Computed values

Within HSE06@PBE, edgarbaileyite (Hg₆O₇Si₂) (+0.8% uniaxial strain parallel to [100]) is found to have a calculated electronic band gap of 2.0 eV.
Bi₂CdHf (space group R3̄m, #166) was studied in r2SCAN meta-GGA, where its calculated electronic band gap equals 0.0 eV.
cubic BZO (at 1.5 GPa) was studied in HSE03, where its calculated electronic band gap equals 4.5 eV. Experimentally, BaZrO3 (perovskite, Pm-3m) at ambient pressure has a band gap of 5.0 eV (powder, optical spectroscopy).
Within PBE+D3(BJ), K5Sr2As3 (space group I4/mmm) is found to have a calculated electronic band gap of 0.2 eV.
Within PBEsol+D3(BJ), cubic zinc sulphide is found to have a calculated electronic band gap of 2.4 eV. Experimentally, it has a band gap of 3.6 eV (β, 0 K).
Within RPBE, BaSrTi2O6 (space group P4/mmm) is found to have a calculated electronic band gap of 1.8 eV. When Ba0.5Sr0.5TiO3 (alloy, Pm-3m) is measured, the optical gap is 3.05 eV (film, spin-coated at 5500 rpm on Si(100), annealed 850 C, reflectance Tauc plot).
Within GGA-PBEsol, InO₇ScSi₂ (space group C2, #5) (at 3 GPa) is found to have a calculated electronic band gap of 3.7 eV.
N₄PSc₄Ti (space group Cm, #8) was studied in GGA-PBEsol, where its calculated electronic band gap equals 0.0 eV.
Within GGA-PBE, alpha-quartz-type carbon dioxide is found to have a calculated electronic band gap of 6.3 eV.
AuFeO₂ (space group C2/m, #12) was studied in GGA-PBEsol, where its calculated electronic band gap equals 0.0 eV.
Within HSE06 hybrid DFT, MoSe₂SnTe₂ (space group P6̄m2, #187) is found to have a calculated electronic band gap of 0.0 eV.
Ba₃O₉TiZr₂ (space group P4/mmm, #123) (+0.5% uniaxial strain parallel to [110]) was studied in r2SCAN meta-GGA, where its calculated electronic band gap equals 2.2 eV.
PbSSeSn (space group Pm, #6) (-2.25% uniaxial strain parallel to [010]) was studied in B3PW91, where its calculated electronic band gap equals 1.4 eV.
Within GGA-PBE, AlB₃P₄ (space group Pmm2, #25) is found to have a calculated electronic band gap of 0.8 eV.
BrI₂PbRb (space group Pmmm, #47) (input space group Pmmm, No. 47) was studied in B3LYP, where its calculated electronic band gap equals 3.3 eV.
Within PBEsol+D3, ilmenite-type cadmium metastannate is found to have a calculated electronic band gap of 0.9 eV. As measured, CdSnO3 (R-3) has a band gap of 3.07 eV (ilmenite).